First-principles data

We ran r2SCAN+rVV10 on Hf2Pd12Cu2I3 in #115 and found that its enthalpy of formation is -0.4 eV atom⁻¹. When Nb5Ga2C4 in #194 is calculated with r²SCAN, the crystallographic density D_x is 7.38 g/cm³, the E_compound − E_competing phases is 10 meV per atom, the cohesive energy is 6.79 eV atom⁻¹ and the density of states at the Fermi energy is 0.46 per eV per atom. When Na2SrGeS4 in #42 is calculated with r²SCAN, the V/N is 23 Å³/atom. When Na2SrGeS4 (R3c) is measured, the volume is 23.15 Å³/atom (296 K, diffraction). When the (110) surface of Th2CAs in I-42d is calculated with r2SCAN+rVV10, the γ_surf is 1.3 J/m2. When the LuGaO3(21-30) surface in #185 is calculated with r²SCAN, the γ_surf is 1.2 J/m2. When the (001) surface of Sr2C2O in Pnma is calculated with RPBE, the nitrogen adsorption energy calculated with the RPBE functional is 0.22 eV. When YScO2 in #166 is calculated with r²SCAN, the enthalpy of formation is -3.2 eV atom⁻¹. When the Ag3Zn2TaO6(100) surface in #12 is calculated with r²SCAN, the γ_surf is 0.8 J/m2.